Calculated properties

crystal  symmetry  system  method  remark  result  experiment
Pb2SSe  R-3m  (11-20) surface, 4.3 Å film  DFT-LDA  -  CBM depth below vacuum 3.34 eV  -
monoclinic Bi₂SbGaTe₆  Cm  -  DFT-LDA  doubtful  near-Fermi-level density of states (DOS, window half-width ≈ 0.2 eV) 0.148 states/eV per atom  -
Ra  Im-3m  (110) surface, 10.7 Å film  PET-MAD-S 1.6 (machine-learned potential)  -  surface energy per unit area 0.23 J m⁻²  -
VCl3  -  Mg substituting for V in a sheet, 25% Mg  GGA-PBE  -  cell spin magnetic moment 5 μ_B; maximum local spin moment 1.695 μ_B  -
WMoS2Se2  P3m1  neutral S vacancy (next to 3 W), under -1.5% of biaxial strain in the (0001) plane, 24-atom cell  HSEsol  -  calculated maximum gap around the Fermi energy 1.073 eV; calculated energy gap between occupied and unoccupied states 1.073 eV  WMoS2Se2 (alloy, P63/mmc): optical gap 1.74 eV (nanostructure, UV-Vis absorbance)
rocksalt PbSe  -  (001)-oriented surface, 9.4 Å film  GGA-PBE  -  CBM depth below vacuum 3.72 eV  PbSe (Fm-3m): electron affinity 4.2 eV
anti-PbCl2-type Cs₂Se  -  (001)-oriented surface, 21.4 Å film  GGA-PBEsol  -  surface energy per unit area 0.18 J m⁻²  -
AlAs  -  (110)-oriented surface, 10.1 Å film  HSE  -  CBM depth below vacuum 4.34 eV  AlAs (zincblende, F-43m): electron affinity 3.5 eV (298 K)
monoclinic Al₂Cu  C2/m  neutral copper-on-aluminum antisite (Cu_Al) (next to 6 Al and 6 Cu), 36-atom cell, Al-rich  revPBE+D3(BJ)  doubtful: it includes the strain energy of another functional's geometry  energy of formation 0.30 eV  -
orthorhombic BeZn₂S₂Se  Imm2  -  MACE-MPA-0 (machine-learned potential)  -  enthalpy of formation -0.83 eV per atom  -
tetragonal Ca₂ZnBN₃  I4/mmm  -  GGA-PBEsol  doubtful: it includes the strain energy of another functional's geometry  energy of mixing ΔE_mix (reference states: Ca₃BN₃ and Zn₃BN₃, both in space group P4/mmm) 30.72 meV/atom  -
HfSnS4  C2/m  -  PW91  doubtful: it includes the strain energy of another functional's geometry  enthalpy of formation -0.91 eV per atom  -
hexagonal close-packed La  -  (101̄0)-oriented surface, 9.5 Å film  GGA-PBEsol  -  work function φ 3.12 eV  La (phase not stated): work function 3.3 eV (thermionic)
hexagonal Mg₃Au  P6₃/mmc  copper incorporated on the gold sublattice (Cu_Au), 1 in 8  GGA-PBEsol  -  near-Fermi-level density of states (DOS, window half-width ≈ 0.4 eV) 0.308 states/eV per atom  -
trigonal In₂AlAs₂Sb  P3m1  -  r²SCAN  -  unit-cell parameter a 4.319 Å; c-axis length 10.67 Å  -
wurtzite GaAs  P63mc  -  HSE06+D4  -  calculated electronic band gap 1.35 eV  GaAs (phase not stated): band gap 1.42 eV (crystalline material)
orthorhombic SnSiO₄  C222₁  neutral silicon vacancy (V_Si), 24-atom cell, from the pure elements  WC  doubtful: it includes the strain energy of another functional's geometry  energy of formation 13.18 eV  -
In3GaP2Sb2  Fmm2  -  PET-MAD-S 1.6 (machine-learned potential)  -  longitudinal acoustic velocity (polycrystalline average) 4.158 km/s; polycrystalline transverse sound velocity 2.280 km/s; Debye temperature from elastic wave velocities 247.7 K  -
hexagonal K₃P  P6₃/mmc  (0001)-oriented surface, 14.6 Å film  GGA-PBEsol  doubtful: it includes the strain energy of another functional's geometry  surface energy per unit area 0.20 J m⁻²  -
monoclinic NbW₂S₆  Cm  2D sheet, 1 layer  r²SCAN  -  near-Fermi-level density of states (DOS, window half-width ≈ 0.2 eV) 0.303 states/eV per atom  -
Ga₂TeS  -  2D sheet  GGA-PBE  doubtful  ionization energy 4.92 eV  -
tetragonal AgSrN  P4₂/mmc  carbon incorporated on the nitrogen sublattice (C_N), 1 in 8  DFT-LDA  doubtful: the k-mesh, or the interpolation on it, may be too coarse  cell spin magnetic moment 0.323 μ_B; maximum local spin moment 0.143 μ_B  -
bridgmanite (MgSiO3)  Pnma  (001) surface, 9.5 Å film  r²SCAN  -  CBM depth below vacuum 2.71 eV  -
CuAu-ordered Ga₂PAs  -  neutral phosphorus self-interstitial (Pᵢ), 32-atom cell, from the pure elements  PET-OMat-S (machine-learned potential)  -  energy of formation 2.88 eV  -